{"compound": "lanthanum niobium oxide La5Nb2O12", "space_group": "C2/m, no. 12", "method": "r2SCAN+D3(BJ)", "volume [Å3/atom]": 15.5}
{"compound": "SrPd2Sn2", "space_group": "I4/mmm", "method": "r2SCAN", "volume [Å3/atom]": 23.9}
{"compound": "hcp elemental ruthenium", "system": "-1% strain applied along the [1-100] axis", "method": "MS-PBEl", "volume [Å3/atom]": 13.4, "measured": "unstrained Ru (P63/mmc): volume = 13.57 Å³/atom (diffraction)"}
{"compound": "intermetallic YV2Ga2", "space_group": "I4/mmm, no. 139", "method": "PBEsol", "volume [Å3/atom]": 17.0}
{"compound": "NaMg4PAs2", "space_group": "P4/mmm, no. 123", "method": "optPBE-vdW", "volume [Å3/atom]": 23.8}
{"compound": "LiHgBr3", "space_group": "C2/m", "system": "-1% biaxial strain in the (001) plane", "method": "rVV10", "volume [Å3/atom]": 28.9}
{"compound": "Li2ZnAsS4", "space_group": "I-42m, no. 121", "method": "SG4", "volume [Å3/atom]": 20.1}
{"compound": "In2Ga3N3As2", "space_group": "R3m, no. 160", "method": "HSE06", "volume [Å3/atom]": 17.3}
{"compound": "cesium lithium palladium fluoride CsLiPdF6", "space_group": "P312, no. 149", "method": "r2SCAN", "volume [Å3/atom]": 17.5}
{"compound": "potassium lithium arsenide KLi2As", "space_group": "R3m, no. 160", "method": "PBEsol", "volume [Å3/atom]": 24.9}
{"compound": "PbSi7C8", "space_group": "P-4m2", "method": "GFN1-xTB (tight binding)", "volume [Å3/atom]": 11.9}
{"compound": "intermetallic Hf2Sn", "space_group": "I4/mmm, no. 139", "method": "r2SCAN", "volume [Å3/atom]": 21.7}
{"compound": "manganese rhenium iron boride MnRe2FeB4", "space_group": "Pm, no. 6", "method": "PET-OMat-S (machine-learned potential)", "volume [Å3/atom]": 9.2}
{"compound": "intermetallic Mg2Pd3Sn", "space_group": "P-3m1, no. 164", "method": "LDA", "volume [Å3/atom]": 15.8}
{"compound": "Fr6O2IBr", "space_group": "P-6m2, no. 187", "method": "HSE06", "volume [Å3/atom]": 43.2}
{"compound": "CuBiZrS4", "space_group": "Imma", "system": "at 2 GPa", "method": "HSE06", "volume [Å3/atom]": 21.9}
{"compound": "YRuSi", "space_group": "P4/nmm", "method": "OFR2", "volume [Å3/atom]": 18.9}
{"compound": "Ga2Se3 (gallium sesquiselenide)", "space_group": "Cmc21, no. 36", "method": "MACE-MPA-0+D3(BJ) (machine-learned potential)", "volume [Å3/atom]": 23.2, "measured": "Ga2Se3 (Cc): volume = 24.56 Å³/atom (diffraction)"}
{"compound": "MgIn3Sc4Ni2", "space_group": "Amm2", "method": "HSE12s", "volume [Å3/atom]": 20.1}
{"compound": "intermetallic RhNiCuAl3", "space_group": "P4mm, no. 99", "method": "MACE-MPA-0 (machine-learned potential)", "volume [Å3/atom]": 12.8}
{"compound": "Mn3PtAs", "space_group": "P-4m2", "method": "PBEsol", "volume [Å3/atom]": 17.6}
{"compound": "Cd8Se5Te3", "space_group": "P3m1", "method": "PET-OMAD-S (machine-learned potential)", "volume [Å3/atom]": 30.4}
{"compound": "intermetallic Mg3CuNi2In3", "space_group": "P-62m, no. 189", "method": "r2SCAN", "volume [Å3/atom]": 17.0}
{"compound": "Heusler ScCo2Sn", "method": "r2SCAN", "volume [Å3/atom]": 14.7, "measured": "volume = 14.81 Å³/atom (diffraction)"}
{"compound": "titanium molybdenum antimonide TiMo2Sb", "space_group": "P42/mmc, no. 131", "method": "r2SCAN+D3(BJ)", "volume [Å3/atom]": 16.3}
{"compound": "Be2Zn3Se3Te2", "space_group": "R3m", "method": "r2SCAN", "volume [Å3/atom]": 22.7}
{"compound": "cubic cadmium peroxide", "method": "r2SCAN", "volume [Å3/atom]": 12.6}
{"compound": "indium gallium aluminum arsenide InGa2Al3As6", "space_group": "P3m1, no. 156", "system": "(0001) biaxial strain, ε = +1.5%", "method": "PET-OMAD-S+D3(BJ) (machine-learned potential)", "volume [Å3/atom]": 23.5}
{"compound": "In3PAsBi", "space_group": "Imm2", "method": "optB88-vdW", "volume [Å3/atom]": 32.1}
{"compound": "calcium barium bromide CaBa2Br6", "space_group": "R-3m, no. 166", "method": "LDA", "volume [Å3/atom]": 34.9}
{"compound": "calcium zirconium hafnium oxide CaZrHf2O7", "space_group": "C2, no. 5", "system": "(001) biaxial strain, ε = +2%", "method": "PET-MAD-S 1.6 (machine-learned potential)", "volume [Å3/atom]": 15.7}
{"compound": "rocksalt chromium monocarbide", "system": "(110) biaxial strain, ε = +0.8%", "method": "r2SCAN", "volume [Å3/atom]": 8.9}